According to WC, rhombohedral Ni3AgAu2In6 (No. 148) (biaxial ε_∥ = +4.5%, (0001) plane) has an average DOS within approximately ±0.4 eV of the Fermi level of 0.495 states/eV per atom.

At the r2SCAN level, rhombohedral In3Al2P2As3 (No. 160) (remark: without LO-TO splitting) shows a top zone-centre optical mode of 389 cm⁻¹.

At the PBEsol level, rhombohedral Mg2Hg5S7 (No. 160) (remark: without LO-TO splitting) shows a top zone-centre optical mode of 357 cm⁻¹.

At the PBEsol+DMFT level, trigonal LaZrPd2Ge2 (No. 164) shows a calculated energy gap of 0.00 eV.

At the PBEsol level, orthorhombic Sr2HgAs2 (No. 36) shows a Voigt–Reuss–Hill shear modulus of 25.00 GPa, an E_Hill of 62.92 GPa, a highest Γ-point phonon frequency of the simulation cell of 172.2 cm⁻¹, a Poisson's ratio from the Hill-averaged bulk and shear moduli of 0.259, a polycrystalline longitudinal sound velocity of 3.501 km s⁻¹ and a shear sound speed (polycrystalline) of 1.998 km s⁻¹.

According to HSE06, orthorhombic TaIrCu (No. 63) has an average volume per atom of 15.2 Å^3/atom.

According to r²SCAN+SOC, tetragonal YCo2Ag (No. 123) has a net magnetization of 0.42 μ_B/atom.

At the PBEsol level, trigonal CdGeTeO6 (No. 149) shows a bulk elastic modulus of 130 GPa.

According to PBEsol, rhombohedral Y5AlSb6 (No. 146) (at the lattice parameters of In5AlSb6) has a calculated direct gap E_g,dir of 0.965 eV.

At the rSCAN level, cubic NbAl (No. 198) shows an average volume per atom of 17.2 Å^3/atom.

At the LDA level, B2 CoGa (Pm-3m) (at 6 GPa) shows an average DOS within approximately ±0.2 eV of the Fermi level of 0.660 states/eV per atom and an average v_F of 2.805 10⁵ m/s.

At the vdW-DF-cx level, trigonal SrLaAg2Sn2 (No. 164) shows an average volume per atom of 26.7 Å^3/atom.

According to r2SCAN, orthorhombic Hf2Zn3Ga (No. 25) has an average DOS within approximately ±0.2 eV of the Fermi level of 0.406 states/eV per atom, an intraband plasma frequency ω_p (isotropic average) of 4.006 eV and a mean ρ_0 × λ over crystal directions of 16.17 10⁻¹⁶ Ω m².

In experiments on NiGe (Pnma), a = 5.4, b = 3.45, c = 5.85 Å (powder, X-ray diffraction, on the paper's own axes). At the r2SCAN level, orthorhombic nickel germanide (biaxial ε_∥ = -3%, (001) plane) shows a cell parameter a of 5.127 Å, a lattice constant b of 3.360 Å, a cell length c of 6.028 Å, a D_calc of 8.401 g/cm3, an average nearest-neighbour interatomic distance of 2.314 Å and a shortest bond length from Ni to its first coordination sphere of 2.314 Å.

Experimentally, unstrained Pt2Si (I4/mmm) has a volume of 15.49 Å³/atom (diffraction). At the r²SCAN+SOC level, tetragonal Pt2Si (diplatinum silicide) (No. 139) (+1% [001] uniaxial strain) shows an average volume per atom of 15.5 Å^3/atom.

According to r²SCAN50, ScAlPAs (Cc) has a calculated energy gap of 4.19 eV.

In the lab, LiC (Immm) shows a formation enthalpy of -59.4 kJ/mol for Li2C2 (give or take 0.022, at 298 K, from the heat of hydrolysis). According to LDA, orthorhombic LiC (No. 71) (remark: doubtful: it includes the strain energy of another functional's geometry) has a formation enthalpy of 0.08 eV per atom.

At the PBEsol level, cubic MgZrRhAl (No. 216) (remark: without LO-TO splitting) shows a top zone-centre optical mode of 336 cm⁻¹.

According to DD-r²SCANH+SOC, HgGa4P4Se (R3m) (-0.75% biaxial strain in the (0001) plane) has a calculated direct gap E_g,dir of 1.630 eV.

According to SevenNet-0 (machine-learned potential), Ta2RuCu (Cmmm) (remark: doubtful: it relaxed to a cell whose proportions differ from the given one's by over 8%; without LO-TO splitting) has a top zone-centre optical mode of 201 cm⁻¹.

Measurements on unstrained Cu2GeSe3 (Cc) find a volume of 21.48 Å³/atom (293 K, diffraction). According to PET-OMat-S (machine-learned potential), orthorhombic copper germanium selenide (No. 44) (biaxial ε_∥ = +1%, (010) plane) has an average volume per atom of 22.6 Å^3/atom.

At the DD-PBE0 level, monoclinic K5AuI4 (No. 12) shows a calculated energy gap of 5.16 eV.

According to r2SCAN, AgAlSe2 (P-4m2) (+1.2% biaxial strain in the (001) plane) has a perpendicular strain ε_⊥ along the (001) normal of -1.444 %.

At the RPA@PBEsol level, tetragonal MoPt2Co (No. 123) (remark: doubtful: it includes the strain energy of another functional's geometry) shows a formation enthalpy of -0.23 eV per atom.